tungsten boride (WB) [No. 15] by N12 => density of states within about 0.4 eV of the Fermi level 0.388 states/eV per atom
zirconium lead phosphide (Zr5Pb3P) [No. 193], V_Zr^0 (17-fold site), supercell of 36 atoms by PBEsol => density of states within about 0.4 eV of the Fermi level 0.575 states/eV per atom
Mg4CuGa intermetallic [No. 15] by SevenNet-0 (machine-learned potential) => volume 19.9 Å³ per atom
In4N2PAs [No. 156], Te_P, 1 of 4 replaced by r²SCAN => substitution energy 0.67 eV
Sc4IrZn3 intermetallic [No. 123], W_Sc, 1 of 16 replaced by HSE06 (remark: doubtful: it includes the strain energy of another functional's geometry) => substitution energy 2.48 eV
BaScAgS2Se [No. 63], (110)-oriented surface, d_slab = 7.7 Å by HSE06 => calculated band gap 2.87 eV
palladium gold phosphide (Pd3AuP8) [No. 148] by HSE06 => formation energy -0.33 eV per atom
Ti2CoIrGe2 [Pmc21] by r²SCAN => volume 14.4 Å³ per atom
molybdenum boride (MoB) [No. 141], (100)-oriented surface, d_slab = 6.2 Å by HSE06 => density of states within about 0.2 eV of the Fermi level 0.398 states/eV per atom
NbRuNiAl [F-43m], (110) surface, 6.4 Å film by PET-OMat-S (machine-learned potential) => surface energy 1.86 J/m²
Mg4La2PdAu intermetallic [No. 38], Ni_Au, 1 of 4 replaced by r2SCAN+rVV10 => density of states within about 0.4 eV of the Fermi level 0.557 states/eV per atom
ordered Ga0.4Al0.6N [No. 12], O_N (site 2 of 3), 1 of 20 replaced by HSE06 => calculated widest gap near the Fermi level 3.630 eV, calculated gap between filled and empty levels 0.000 eV [experiment: Ga0.4Al0.6N (alloy, P63mc): band gap = 5.0 eV (film, 10 K, band-edge photoluminescence peak)]
InGeTe [R-3m], sheet, 2 layers by HSE06+D3(BJ) => ionization potential 5.18 eV
Ga7AlP4As4 [No. 160], Cd_Ga (site 2 of 7), dopant: Cd, 14.3% by HSE06 (remark: doubtful: the moment doesn't fit the electron count, so bands are partly filled on this k-mesh) => calculated widest gap near the Fermi level 0.372 eV, calculated gap between filled and empty levels 0.000 eV, net spin moment of the cell 0.555 μB, largest spin moment on one atom 0.276 μB
Sc4FeCo3 intermetallic [No. 139], Ga_Co (site 1 of 2), 1 of 12 replaced by SevenNet-0 (machine-learned potential) => substitution energy -0.22 eV
CoPdZn6 intermetallic [No. 123], Pt_Pd, 1 of 4 replaced by r²SCAN => substitution energy -0.57 eV